Calculated properties

B2 CoHf (Pm$\bar{3}$m, cubic) / MS2 (remark: not the ground state) / volume 15.6 Å³/atom; vs experimental value: volume = 15.84 Å³/atom (diffraction)